Computed values

Crystal, Space group, System, Method, Remark, Result, expt.
tetragonal Ti2Pt9Zn, P4/mmm, -, HSE06, -, density of electronic states g(E) within roughly 0.4 eV on either side of the Fermi level 0.410 states/eV per atom, -
rhombohedral AgNi2AsO6, R3, "neutral vacancy on the arsenic sublattice (V_As), 40-atom supercell", PBEsol+DMFT, -, largest long-lived d-shell local moment in the paramagnetic state 1.843 Bohr magnetons; largest instantaneous d-shell magnetic moment 1.901 Bohr magnetons, -
Pt3TeSe5, -, "antimony incorporated on the tellurium sublattice (Sb_Te) in a sheet, 1-in-4 replacement", r2SCAN+SOC, doubtful, work function Φ 5.63 eV, -
tetragonal ScTi2Ru3, P4/mmm, "(110) face, 8.7 Å slab", r2SCAN, -, calculated energy band gap 0.00 eV, -
tetragonal Ca2AlO4, I4/mmm, -, r2SCAN+SOC, -, density of electronic states g(E) within roughly 0.4 eV on either side of the Fermi level 0.721 states/eV per atom, -
monoclinic LaScGe2O7, C2, "neutral native oxygen interstitial (O_i), relative to the pure elements, supercell of 33 atoms", PBEsol, -, formation enthalpy 1.21 eV, -
Mg5AgSn4, P4/mmm, -, HSE06, doubtful: it includes the strain energy of another functional's geometry, ΔH_f -0.10 eV atom⁻¹, -
monoclinic Hf3PtSe8, C2/m, "neutral vacancy on the selenium sublattice (V_Se) (site 3 of 4), relative to the pure elements, supercell of 36 atoms", r2SCAN+D3(BJ), -, formation enthalpy 3.27 eV, -
cubic HfNiGe, F-43m, "neutral vacancy on the germanium sublattice (V_Ge), 24-atom supercell", HSE06, -, calculated energy of the lowest unoccupied state relative to the highest occupied state 0.090 eV, -
tetragonal BaYMn4P4, P4/mmm, "antimony incorporated on the phosphorus sublattice (Sb_P) (4-fold site), 1-in-16 replacement", r2SCAN, -, a-axis lattice constant 3.777 angstrom; unit-cell parameter c 11.93 angstrom; average nearest-neighbor distance at the 4-coordinate dopant site 2.562 angstrom; relative change in volume per atom 2.092 %, -
tetragonal ScNi2Al2, P4/nmm, "(100) face, 5.7 Å slab", PBEsol, -, density of electronic states g(E) within roughly 0.2 eV on either side of the Fermi level 0.772 states/eV per atom, -
monoclinic CsCo3O6, C2/m, -, r2SCAN+rVV10, doubtful: it includes the strain energy of another functional's geometry, ΔH_f -1.42 eV atom⁻¹, -
B19 TiAu, -, -, SCAN+rVV10, -, density of electronic states g(E) within roughly 0.2 eV on either side of the Fermi level 0.753 states/eV per atom; Fermi-surface average of v_F 3.505 10⁵ m/s; electron spin polarization in an energy window around E_F 19.69 %; maximum atom-resolved spin moment 0.824 Bohr magnetons, "ordered moment 0.15 μB (for Ti, at 2 K, by neutron diffraction, on a polycrystal)"
tetragonal TaPt, P4/mmm, -, r2SCAN, -, volume 16.1 Å^3/atom, -
cubic Mg2HfO4, Fd-3m, "neutral vacancy on the hafnium sublattice (V_Hf), 28-atom supercell", PBEsol, -, calculated max. energy gap near E_F 2.898 eV; calculated energy of the lowest unoccupied state relative to the highest occupied state 2.898 eV, -
ThCr2Si2-type NpFe2Ge2, -, -, r2SCAN+SOC, -, density of electronic states g(E) within roughly 0.2 eV on either side of the Fermi level 1.094 states/eV per atom; maximum atom-resolved spin moment 3.414 Bohr magnetons; magnitude of the largest atomic orbital magnetic moment 1.620 Bohr magnetons, -
rhombohedral CuAlF6, R-3, "(11-20) face, 4.8 Å slab", r2SCAN, -, specific surface energy 0.88 J m⁻², -
PtNi3GeSi3, R3, -, HSE06, -, density of electronic states g(E) within roughly 0.4 eV on either side of the Fermi level 0.271 states/eV per atom, -
Rh2NiGe, Fm-3m, "(110) surface, 6.2 Å film", vdW-DF-C09, -, net magnetic moment μ 0.32 μ_B/atom, -
tetragonal ThPt2B2C, I4/mmm, -, r2SCAN, -, a-axis lattice constant 3.825 angstrom; unit-cell parameter c 10.92 angstrom; crystal density 13.63 g/cm³; average nearest-neighbour interatomic distance 1.956 angstrom; shortest interatomic distance d_min 1.490 angstrom, "a = 3.83, c = 10.86 Å (polycrystal, powder X-ray diffraction)"
hexagonal Au2SnBi, P-6m2, -, HSE06, -, calculated energy band gap 0.00 eV, -
orthorhombic Ti2FeIr2PdZnGa, I2_12_12_1, -, MACE-MPA-0 (machine-learned potential), -, "polycrystalline shear modulus in the Voigt-Reuss-Hill approximation 52.52 GPa; Young's modulus (Voigt–Reuss–Hill average) 143.9 GPa; Γ-point frequency of the computational cell's topmost phonon branch 264.6 1/cm; excess enthalpy over a mechanical mixture of P-4m2 Ti2FeIr2PdZn2 and P-4m2 Ti2FeIr2PdGa2 -5.172 meV atom⁻¹; Poisson's ratio (Voigt–Reuss–Hill average) 0.370; speed of sound (longitudinal, polycrystalline) 4.721 km/s", -
Ag5Sn, R32, "Mg substituting for Ag (next to 10 Ag and 2 Sn), 1 in 20", r2SCAN+SOC, doubtful: it includes the strain energy of another functional's geometry, substitution energy E_sub -0.48 eV, -
Cd5HgS3Te2Se, Cm, -, LDA, doubtful: the gap is so narrow that the bands may be inverted, hole effective mass (harmonic mean over directions) 0.110 m_e, -
LaCu2SnSb, -, "(110) surface slab, thickness ≈ 9 Å, indexed as {100} in the underlying tetragonal cell", r2SCAN, -, density of electronic states g(E) within roughly 0.2 eV on either side of the Fermi level 0.387 states/eV per atom, -
tetragonal Mo3Cr, P4/mmm, "(110) face, 6.5 Å slab", PBEsol, -, specific surface energy 3.17 J m⁻², -
monoclinic Cu2ZnSiO4, C2/m, "(010) face, 5.6 Å slab", r2SCAN, -, calculated energy band gap 1.58 eV, -
cubic CoAsTe, P2_13, "(001) face, 5.9 Å slab", PBEsol, doubtful: the gap is so narrow that the bands may be crossed or inverted, calculated energy band gap 0.09 eV, -
tetragonal MgCdRh8Zn4Ge2, I4/mmm, -, PBEsol, -, bulk elastic modulus 190 GPa, -
cubic FeNi3S4, P-43m, "neutral vacancy on the iron sublattice (V_Fe), relative to the pure elements, supercell of 32 atoms", r2SCAN, doubtful, formation enthalpy 1.88 eV, -
monoclinic ZrScIr3In2, Pm, -, r2SCAN, -, volume 18.7 Å^3/atom, -
rhombohedral In3Te4, R-3m, "lead incorporated on the indium sublattice (Pb_In) (site 1 of 2), 1-in-12 replacement", N12-SX, -, density of electronic states g(E) within roughly 0.4 eV on either side of the Fermi level 0.169 states/eV per atom, -